BiLi2RbBr3Cl3 in P1, -1% biaxial strain in the (100) plane; LDA; calculated Eg (direct): 3.492 eV
GeS2 in Ibam, on the lattice of SiS2; vdW-DF3-opt1; calculated Eg (direct): 1.863 eV
chalcopyrite GaAgTe2, +1.2% shear strain between [100] and [001]; HSE06; calculated Eg (direct): 1.187 eV; strain-induced change in total energy: 0.345 meV per atom; shear stress: 0.298 GPa [experiment: unstrained GaAgTe2 (I-42d): band gap 1.15 eV]
CdPb4STe4 in R-3m; LDA; calculated Eg (direct): 0.588 eV
LiCsS in P-6m2; DD-PBE0; calculated Eg (direct): 3.953 eV
K2SeS in P63mc, +1.5% biaxial strain in the (0001) plane; revM06; calculated Eg (direct): 3.865 eV
InLiS2 in P3m1; HSEsol; calculated Eg (direct): 3.524 eV; hole effective mass (harmonic mean over directions): 0.608 mₑ [experiment: InLiS2 (orthorhombic wurtzite-type (beta-NaFeO2 type), Pna21): band gap 3.57 eV (single crystal, 300 K, optical absorption edge)]
Al2GaSc2N5 in R3m, on the lattice of Sc2InAl2N5; HISS; calculated Eg (direct): 3.320 eV
SrTlFCl2 in P2_1/m, on the lattice of TlCdFCl2; HSE06; calculated Eg (direct): 5.297 eV
AuK3CsCl3 in Pm-3m, +3% biaxial strain in the (111) plane, other dimensions held; r²SCAN; calculated Eg (direct): 4.252 eV
ordered Sc0.625In0.375N in Pmmm; GW (G0W0@HSE06); calculated Eg (direct): 1.925 eV
RhMnTiGe in F-43m, +1.6% biaxial strain in the (001) plane; HSE06; calculated Eg (direct): 1.369 eV; strain-induced change in total energy: 8.728 meV per atom; mean biaxial stress (tension positive): 6.571 GPa
AgCd2AlTe4 in I-42m, at 6 GPa; GGA-PBEsol; calculated Eg (direct): 1.242 eV
MoMgSe4 in C2/c, +3% biaxial strain in the (010) plane; HSE03; calculated Eg (direct): 0.625 eV
SnHfO4 in C2/c, +0.75% biaxial strain in the (100) plane; r²SCAN; calculated Eg (direct): 3.892 eV
InAl2P3 in Imm2; AM05; calculated Eg (direct): 1.606 eV
Al2InN3 in P-3m1, at 6 GPa; ωB97X; calculated Eg (direct): 9.370 eV
Al3YC3 in P6_3/mmc; evGW@r2SCAN; calculated Eg (direct): 1.717 eV
LuHTeSe in Pm, on the lattice of YHTeSe; LDA; calculated Eg (direct): 1.054 eV
Ba2HgO3 in R-3m; DSH; calculated Eg (direct): 4.633 eV
HfSe2 in R-3m, +3% biaxial strain in the (0001) plane, other dimensions held; r2SCAN+rVV10; calculated Eg (direct): 1.852 eV [experiment: unstrained HfSe2 (1T, P-3m1): smallest direct gap 2.02 eV (reflectivity)]
Ba4AsBiO in I4mm, on the lattice of Ba4SbBiO; HSE06; calculated Eg (direct): 1.223 eV
MgPbHg2S4 in I-42m; HISS; calculated Eg (direct): 2.747 eV; hole effective mass (harmonic mean over directions): 0.747 mₑ; G_Hill: 7.06 GPa; polycrystalline Young's modulus (Hill): 20.33 GPa; elastic constant C11: 70.89 GPa; elastic constant C12: 54.28 GPa
ordered Si0.125Ge0.875 in P-4m2, at 2 GPa; LDA; calculated Eg (direct): 0.457 eV